sodium tetrahydroaluminate (NaAlH$_{4}$) (space group Cmcm, orthorhombic) / GAM / frequency of the lowest Γ-point optical mode (negative values denote imaginary frequencies): 74.62 cm⁻¹ / average electronic part of the relative permittivity: 2.580 / polarization-averaged long-wavelength refractive index: 1.606
Ba$_{2}$SeS$_{2}$ (space group C2/m, monoclinic) / DFT (PBEsol) / bulk modulus: 44 GPa
beta-CuCNS (space group P6$_{3}$mc, hexagonal) / r2SCAN meta-GGA / frequency of the lowest Γ-point optical mode (negative values denote imaginary frequencies): 26.52 cm⁻¹ / average electronic part of the relative permittivity: 4.587 / polarization-averaged long-wavelength refractive index: 2.142 / Δn (n$_{e}$ − n$_{o}$): 0.562
ordered Hg$_{0.5}$Zn$_{0.5}$S$_{0.75}$Se$_{0.25}$ (space group R3m, rhombohedral) / r2SCAN meta-GGA (remark: without LO-TO splitting) / highest Γ-point phonon frequency: 322 cm⁻¹
Rb$_{2}$NiO$_{2}$ (space group I4/mmm, tetragonal) / r²SCAN50 / volume: 22.3 A^3/atom; vs experimental value: volume = 22.82 Å³/atom (diffraction)
RbIrS$_{2}$ (space group R-3m, rhombohedral) / DFT (PBEsol) / volume: 20.4 A^3/atom
ordered Zr$_{0.25}$Ti$_{0.75}$C (space group Pm-3m, cubic) / optB88-vdW / volume: 11.0 A^3/atom
ordered Sr$_{0.5}$Ca$_{0.5}$BiO$_{3}$ (space group R3, rhombohedral), -2.25% biaxial strain in the (10-10) plane, other dimensions held / r2SCAN meta-GGA / static k value: 20.4
Mo$_{6}$CoCu (space group Pm-3, cubic) / HISS (remark: doubtful) / highest spin moment of any atom: 2.370 μ_B
LaScIn (space group P4/nmm, tetragonal) / r²SCAN+SOC / volume: 30.1 A^3/atom
γ-MoC (space group P-6m2), +1% biaxial strain in the (0001) plane / r²SCAN+rVV10 / volume: 10.5 A^3/atom
ScIrRh6 (space group Fm-3m) / DFT (PBEsol) / intrinsic resistivity at 300 K: 8.3 uOhm cm